{"formula": "tetragonal Ta5Si3", "xc": "PBE", "V/N [A^3/atom]": 16, "lab value": "volume 15.76 Å³/atom (diffraction)"}
{"formula": "monoclinic ThI3F", "sg": "C2/m", "xc": "r2SCAN+rVV10", "formation energy from the elements [eV atom⁻¹]": -2.2}
{"formula": "tetragonal CaSO4", "sg": "I4_1/a", "xc": "DD-r2SCANH", "DD-r2SCANH minimum direct gap minus fundamental gap [eV]": 0.20}
{"formula": "orthorhombic sodium lithium fluoride (Na3Li5F8)", "sg": "F222", "xc": "HSE06", "theoretical Eg^dir [eV]": 9.89}
{"formula": "rhombohedral ScZnPO", "sg": "R-3m", "xc": "r2SCAN+rVV10", "net magnetic moment μ [μB/atom]": 0.0}
{"formula": "tetragonal iron vanadium selenide (FeV2Se4)", "sg": "I4_1md", "xc": "r2SCAN+rVV10", "energy of the lowest non-ferromagnetic order relative to the ferromagnetic state [meV per magnetic atom]": -82}
{"formula": "monoclinic niobium iodide (NbI4)", "sg": "Cc", "xc": "HSE06", "theoretical Eg^dir [eV]": 0.95}
{"formula": "KFe2P2", "sg": "I4/mmm", "case": "no spin", "xc": "r2SCAN+rVV10", "theoretical E_gap [eV]": 0.0}
{"formula": "tetragonal lanthanum iridium platinum phosphide (La2Ir2Pt2P3)", "sg": "I-4m2", "xc": "r2SCAN", "ρ_calc [g/cm³]": 11.54, "energy above the convex hull of competing phases [meV/atom]": -52, "cohesive energy [eV atom⁻¹]": 6.10, "D(EF) [per eV per atom]": 0.43}
{"formula": "orthorhombic Sr3Ti2Ge3O11", "sg": "Cmmm", "xc": "r2SCAN", "net magnetic moment μ [μB/atom]": 0.0}
{"formula": "monoclinic calcium nickel gallium oxide (CaNi2GaO6)", "sg": "C2/m", "xc": "r2SCAN+rVV10", "formation energy from the elements [eV atom⁻¹]": -1.8}
{"formula": "hexagonal intermetallic FeCoSn", "sg": "P6_3/mmc", "xc": "PBE", "formation energy from the elements [eV atom⁻¹]": 0.1}